First-principles data

r2SCAN run on KCuHfS3 (Cmcm, No. 63) finished: calculated direct gap Eg^dir = 1.01 eV [measured: band gap 1.7 eV (powder, diffuse reflectance)]